DFT results

HISS gives Ti₂Co₃NiAl₆ in I4mm, No. 107 (under an applied pressure of 1.5 GPa) a theoretical band gap Eg of 0.00 eV.

MN15 gives ordered Ba₀.₈Sr₀.₂O in I4/m, No. 87 (shear strain of +2.25% between the [110] and [001] directions) a theoretical band gap Eg of 4.95 eV.

hybrid DFT (HSE06) gives Nb₂Ni₂SiGe in Imma, No. 74 a theoretical band gap Eg of 0.00 eV.

hybrid DFT (HSE06) gives HfPtSi in F4̄3m, No. 216 (under an applied pressure of 5 GPa) a theoretical band gap Eg of 1.90 eV.

DFT (r2SCAN) gives Ta₂O₅ in Pmmn, No. 59 (-2% equibiaxial strain in (001)) a theoretical band gap Eg of 3.20 eV. In the lab, unstrained Ta2O5 (orthorhombic) shows a band gap of 4.1 eV.

hybrid DFT (HSE06) gives B₅PAsSb₃ in R3m, No. 160 a theoretical band gap Eg of 1.12 eV.

HSEsol gives Sc₂AgZn in P4/mmm, No. 123 a theoretical band gap Eg of 0.00 eV.

GW (G0W0@HSE06) predicts that CsRbSn2O3 in R-3m (at 3 GPa) has a theoretical band gap Eg of 2.06 eV.

hybrid DFT (HSE06) predicts that Ba₂La₂O₂SeS₂ in C2/m, No. 12 has a theoretical band gap Eg of 3.13 eV.

SCAN gives Ca₂AlSi in Amm2, No. 38 a theoretical band gap Eg of 0.00 eV.

DFT (PBEsol) predicts that ZnS in R3m, No. 160 (+3% equibiaxial strain in (0001)) has a theoretical band gap Eg of 1.84 eV. Experimentally, unstrained ZnS (zincblende, F-43m) has a band gap of 3.54 eV (300 K, direct).

DFT (LDA) predicts that Cr₃N₂ in R3̄m, No. 166 has a theoretical band gap Eg of 0.00 eV.

DD-RSH-CAM gives ordered Mg₀.₅Hg₀.₅O in R3̄m, No. 166 a theoretical band gap Eg of 4.23 eV.

DFT (LDA) predicts that Cu₂WBr₆ in R3̄, No. 148 (remark: doubtful: a missing or small moment may come from starting with too little spin, or none) has a theoretical band gap Eg of 0.00 eV.

CAM-B3LYP predicts that CaHg₂ZnS₄ in P3m1, No. 156 has a theoretical band gap Eg of 3.93 eV.

r2SCAN0 predicts that scheelite-type BiAsO₄ (-1.5% equibiaxial strain in (110), other strain components zero) has a theoretical band gap Eg of 5.50 eV.

DFT (r2SCAN) predicts that Cd₂ZnTe₃ in P3m1, No. 156 (+1% equibiaxial strain in (0001), other strain components zero) has a theoretical band gap Eg of 1.13 eV.

DSH predicts that ZnN₆ in C2, No. 5 has a theoretical band gap Eg of 6.91 eV.

PBEsol+D3(BJ) gives CsRb2MgBr5 in Immm (-0.75% biaxial strain in the (100) plane) a theoretical band gap Eg of 3.73 eV.

hybrid DFT (HSE06) gives AgAlTe₂ in Pmn2₁, No. 31 a theoretical band gap Eg of 0.65 eV. Experiment gives AgAlTe2 (I-42d) a band gap of 2.35 eV.

hybrid DFT (HSE06) gives CdIn2GeO6 in R3 a theoretical band gap Eg of 2.71 eV.

DFT (LDA) gives ordered CdSe₀.₅Te₀.₅ in P4̄m2, No. 115 (-1.5% uniaxial deformation along [001]) a theoretical band gap Eg of 0.39 eV.

DFT (r2SCAN) predicts that Li₂SiN₂ in I4/mmm, No. 139 (at the lattice parameters of Li₂CN₂) has a theoretical band gap Eg of 0.84 eV.

LC-ωPBE gives ordered CaS₀.₅Te₀.₅ in R3̄m, No. 166 a theoretical band gap Eg of 6.75 eV.

DFT (r2SCAN) gives SrYAu₂Ga₂ in P3̄m1, No. 164 a theoretical band gap Eg of 0.00 eV.

hybrid DFT (HSE06) predicts that In2S3 in R-3c (+0.5% biaxial strain in the (10-10) plane) has a theoretical band gap Eg of 1.40 eV. As measured, unstrained In2S3 (I41/amd) has a band gap of 2.1 eV.

HSEsol gives MgCu4Sn in F-43m (+2% biaxial strain in the (001) plane) a theoretical band gap Eg of 0.00 eV.

r2SCAN+D3(BJ) predicts that VMoS₄ in Amm2, No. 38 (at the lattice parameters of WMoS₄) has a theoretical band gap Eg of 0.00 eV.

hybrid DFT (HSE06) predicts that CrFe₅Ir₂N₂ in I4/mmm, No. 139 (remark: doubtful) has a theoretical band gap Eg of 0.00 eV.

DFT (PBEsol) predicts that AgGaGeSe₄ in I4̄, No. 82 has a theoretical band gap Eg of 1.04 eV. Measurements on AgGaGeSe4 (tetragonal) find a band gap of 2.27 eV.

DFT (r2SCAN) gives SbSO in I4/mmm (+2% uniaxial strain along [110], other dimensions held) a theoretical band gap Eg of 0.00 eV.

DFT (LDA) gives Cd₃HgSTe₃ in Pm, No. 6 (under an applied pressure of 1.5 GPa) a theoretical band gap Eg of 0.00 eV.